Simulation summary

1. Mg$_2$HgZn$_2$O$_5$ (space group R3m): MACE-MPA-0 (machine-learned potential) volume 13.3 Å³/atom
2. TaRe (space group Cmmm): PBEsol (remark: without LO-TO splitting) highest-frequency Γ mode without LO–TO splitting 208 cm⁻¹
3. CdI2-type SnSe$_2$: GW (G0W0@LDA) calculated bandgap 0.68 eV; vs experiment: band gap 1.0 eV (n-type)
4. CuAu-ordered In$_{0.5}$Ga$_{0.5}$Sb, +5.4% shear deformation between [110] and [001]: PBE energy relative to the unstrained structure 8.874 meV/atom, τ$_{shear}$ 1.582 GPa
5. 6H-ZnS (space group P63mc), started as P63mc (form 2): PBE ε(0) 9.3; vs experiment: ZnS (phase not stated): static permittivity 8.32 (298 K, component 11, clamped, at 10 kHz)
6. ordered InAs$_{0.5}$Sb$_{0.5}$ (space group P-4m2): PBE+D4 lowest optical phonon frequency at Γ (imaginary shown as negative) 38.44 cm⁻¹
7. ordered Hf$_{0.5}$Zr$_{0.5}$S$_2$ (space group P3m1): rev-vdW-DF2 hole conductivity effective mass (directional harmonic mean) 0.760 m_0, arithmetic mean of the Voigt and Reuss shear moduli 22.54 GPa, Young's modulus (Voigt–Reuss–Hill average) 56.31 GPa, elastic modulus C$_{11}$ 138.2 GPa, elastic modulus C$_{12}$ 27.82 GPa
8. BaSrZr2O6 (space group Fm-3m): PBE E$_{form}$ -3.27 eV per atom
9. InGa3Se2S2 (space group P3m1): PET-OMAD-S+D3(BJ) (machine-learned potential) (remark: without LO-TO splitting) highest-frequency Γ mode without LO–TO splitting 328 cm⁻¹
10. MnVCS (space group P3m1), +2.4% biaxial strain in the (0001) plane: PBEsol net magnetization 0.48 μB per atom
11. zinc-blende BeO, biaxially strained by -1.6% in the (111) plane: PBE lattice parameter a 3.794 Å, mass per unit volume 3.043 g/cc, nearest-neighbor distance averaged over all atoms 1.638 Å, shortest bond length from O to its first coordination sphere 1.638 Å, maximum first-shell bond length around oxygen 1.658 Å, lattice strain Δd/d$_0$ of the (111) planes 0.463 %; vs experiment: unstrained BeO (P63mc): density 3000 kg/m³ (300 K)
12. NaLaS$_2$ (space group I4$_1$/amd), initialized in the I41/amd phase: PBE+D3(BJ) (remark: doubtful: it includes the strain energy of another functional's geometry) E$_{form}$ -2.00 eV per atom
13. LaAgZn (space group P-6m2), uniaxial [11-20] strain of +2%, laterally clamped: RPBE calculated bandgap 0.00 eV
14. Mo$_2$S$_2$TeSe (space group P3m1), -1% [11-20] uniaxial strain: rev-vdW-DF2 lattice parameter a 3.288 Å, c lattice constant 25.77 Å, mass per unit volume 6.409 g/cc, nearest-neighbor distance averaged over all atoms 2.487 Å, shortest bond length from Te to its first coordination sphere 2.712 Å, maximum first-shell bond length around tellurium 2.719 Å
15. ordered Mg$_{0.5}$Cd$_{0.5}$Cl$_2$ (space group P2/m): PBE+D3(BJ) ε(0) 6.3
16. Zr$_2$Au$_2$In (space group P4/mbm), constrained to the Zr$_2$Ni$_2$In lattice: BLYP density of states N(E) averaged over approximately E$_F$ ± 0.2 eV 0.558 states/eV per atom
17. ordered GaTe$_{0.25}$Se$_{0.75}$ (space group P3m1), -1.5% [1-100] uniaxial strain: PBE+D3(BJ) volume 25.7 Å³/atom
18. Ag$_2$CuIn$_3$Sn$_2$ (space group Pm): TPSS density of states N(E) averaged over approximately E$_F$ ± 0.2 eV 0.374 states/eV per atom
19. MoOS (space group F-43m), +5.4% shear strain between [001] and [110]: PBEsol maximum site-projected spin moment 1.715 μB, energy relative to the unstrained structure 1.204 meV/atom, τ$_{shear}$ 0.509 GPa
20. Hf3MoTi2N6 (space group C2/m): LDA (remark: doubtful: it includes the strain energy of another functional's geometry) E$_{form}$ -1.85 eV per atom
21. Heusler ZnCo$_2$Ge: PW91 net magnetization 0.10 μB per atom
22. CoCu$_2$Al (space group P4mm): EAM (force field) (remark: doubtful: it relaxed to a cell whose proportions differ from the given one's by over 8%; without LO-TO splitting) highest-frequency Γ mode without LO–TO splitting 284 cm⁻¹
23. SrSnO$_3$ (space group P4/mbm): vdW-DF-cx E$_{form}$ -2.50 eV per atom
24. Cd$_3$HgS$_2$Se$_2$ (space group Pmm2): MACE-MPA-0 (machine-learned potential) volume 28.4 Å³/atom
25. ordered ZnS$_{0.5}$Se$_{0.5}$ (space group P3m1), +3% [11-20] uniaxial strain: r2SCAN calculated minimum direct band gap 1.880 eV
26. SrFe2Ge2 (space group Pmmn): PBE maximum site-projected spin moment 2.190 μB
27. Ge3SSeTe (space group P3m1, #156): LDA E$_{form}$ -0.21 eV per atom
28. polar orthorhombic ZrO$_2$, biaxially strained by +1% in the (001) plane: HSE06@PBE calculated minimum direct band gap 6.051 eV; vs experiment: unstrained ZrO2 (monoclinic, P21/c): smallest direct gap 5.3 eV (electron energy loss spectroscopy)
29. ZrSi$_2$O$_6$ (space group C222), P = 4 GPa: r2SCAN calculated bandgap 5.62 eV
30. ordered Ga$_{0.25}$Al$_{0.75}$N (space group P-43m), biaxially strained by -3% in the (001) plane: MACE-MPA-0 (machine-learned potential) volume 10.6 Å³/atom
31. ordered TiSi$_{0.5}$Ge$_{1.5}$ (space group C222), biaxially strained by -2% in the (001) plane: PBEsol lattice parameter a 4.833 Å, length of lattice vector b 8.278 Å, c lattice constant 8.734 Å, mass per unit volume 6.495 g/cc, nearest-neighbor distance averaged over all atoms 2.571 Å, shortest bond length from Ge to its first coordination sphere 2.551 Å
32. AlNbO$_4$ (space group P-4m2): LDA mass per unit volume 5.359 g/cc, nearest-neighbor distance averaged over all atoms 1.892 Å, lattice parameter a 3.357 Å, c lattice constant 5.056 Å, Al-site bond length averaged over the 4 nearest neighbours 1.892 Å